DFT results

Task: estimate the PET-OMat-S (machine-learned potential) result for Rh2SnV [Fm-3m, no. 225].
Answer: cell volume per atom 15.6 Å³ per atom
Experiment gives Rh2SnV (Fm-3m) a volume of 14.84 Å³/atom (diffraction).

Q: What does r2SCAN give for AuGa3 [Pm-3n, no. 223]?
A: The a-axis length is 5.207 angstrom, the calculated density is 9.552 g cm⁻³, the mean nearest-neighbour distance is 2.680 angstrom, the minimum first-shell coordination distance d_min of Au is 2.911 angstrom and the largest Au–ligand distance in the first coordination shell is 2.911 angstrom.

Task: estimate the MACE-MPA-0 (machine-learned potential) result for Al2As5Ga4P [P3m1, no. 156].
Answer: ΔHf -0.41 eV/atom

Task: estimate the LAK result for ordered Sn0.5Ge0.25Si0.25 [R3m, no. 160].
Answer: cell volume per atom 29.7 Å³ per atom

Task: estimate the MACE-MPA-0 (machine-learned potential) result for CuMnO2 [P-1, no. 2] (biaxially strained by +4.5% in the (001) plane, cell otherwise fixed).
Answer: total energy per atom referenced to zero strain 29.39 meV/atom and average of the two in-plane principal stresses (tension taken as positive) 7.954 GPa

Task: estimate the PBE result for MnFeCr4S8 [F-43m] (-3% uniaxial strain along [110]) (remark: not the ground state).
Answer: maximum local spin moment 4.155 μ_B

Q: What does r²SCAN+D4 give for wurtzite GaP [P63mc, no. 186]?
A: The lowest zone-center optical phonon frequency (negative if imaginary) is 47.20 cm^-1.

Task: estimate the PET-OMat-S (machine-learned potential) result for C5Ge3Si8 [Cm, no. 8] (+2.4% [001] uniaxial strain).
Answer: total energy per atom referenced to zero strain 4.897 meV/atom and uniaxial stress σ (positive in tension) 4.575 GPa